Simulation summary

Task: estimate the PET-OMat-S (machine-learned potential) result for InGa3AlSb5 in R3m.
Answer: volume 31.4 Å³/atom

Task: estimate the HISS result for NbNiIrPt in Pmmm.
Answer: lowest optical phonon at the zone centre (negative if imaginary) 84.89 cm⁻¹

Task: estimate the r²SCAN+SOC result for cesium lead chloride in Cmcm, #63.
Answer: volume 34.1 Å³/atom
As measured, CsPbCl3 (Pm-3m) has a volume of 35.22 Å³/atom (diffraction).

Q: What does DFT (r2SCAN) give for TiLiCsF₆ in P312, #149?
A: The volume is 17.2 Å³/atom.
When TiLiCsF6 (Pbcn) is measured, the volume is 15.73 Å³/atom (295 K, diffraction).

Q: What does DFT (r2SCAN) give for wurtzite AlN in P63mc (+2.25% shear strain between [0001] and [1-100])?
A: The energy relative to the unstrained cell is 2.032 meV/atom and the shear stress is 2.787 GPa.

Task: estimate the PET-MAD-S 1.6+D3(BJ) (machine-learned potential) result for Zn2SSe in Pmm2.
Answer: volume 20.8 Å³/atom

Task: estimate the hybrid DFT (HSE06) result for CdBeSe₂ in Pmn2₁, #31.
Answer: formation energy -0.79 eV/atom

Q: What does DFT (r2SCAN) give for InKO₂ in P6₃/mmc, #194 (under biaxial strain of +2% in the (112̄0) plane)?
A: The energy relative to the unstrained cell is 6.727 meV/atom and the mean in-plane stress, positive in tension is 3.622 GPa.

Q: What does r²SCAN+D4 give for CaB₂SiS₆ in P1, #1 (remark: doubtful)?
A: The hole mass (harmonic mean over directions) is 1.081 m_e.

Q: What does DFT (LDA) give for Sc2Si in P-3m1?
A: The density of states within about 0.2 eV of the Fermi level is 1.291 states/eV per atom and the mean Fermi velocity is 1.970 10⁵ m/s.

Q: What does DFT (r2SCAN) give for MoHfS₃Te in P3m1, #156?
A: The density of states within about 0.2 eV of the Fermi level is 0.303 states/eV per atom.

Q: What does EV93 give for OsCa₂O₆ in P3̄, #147 (lattice fixed to that of Sr₂OsO₆) (remark: doubtful)?
A: The mean electronic relative permittivity is 6.929 and the long-wavelength refractive index (mean over directions) is 2.632.

Q: What does DFT (r2SCAN) give for ZnSrSO₅ in C2/c, #15 (remark: without LO-TO splitting)?
A: The highest zone-center phonon frequency is 800 cm-1.

Q: What does PET-OMat-S (machine-learned potential) give for Al₂PtCo in P2₁, #4?
A: The shear modulus (Hill average) is 71.42 GPa, the Young's modulus (Hill average) is 187.3 GPa, the highest zone-centre vibration of the computed cell is 380.0 cm⁻¹, the energy of mixing from PtAl and CoAl in the P213 structure is 5.212 meV/atom, the Poisson's ratio (Hill average) is 0.311 and the longitudinal speed of sound in a polycrystal is 5.258 km/s.

Task: estimate the DFT (r2SCAN) result for In₄GaP₄Bi in Imm2, #44.
Answer: volume 26.8 Å³/atom

Task: estimate the PET-OMat-S (machine-learned potential) result for Cd2HgZnS4 in R3m (+3% uniaxial strain along [1-100]) (remark: without LO-TO splitting).
Answer: highest zone-center phonon frequency 301 cm-1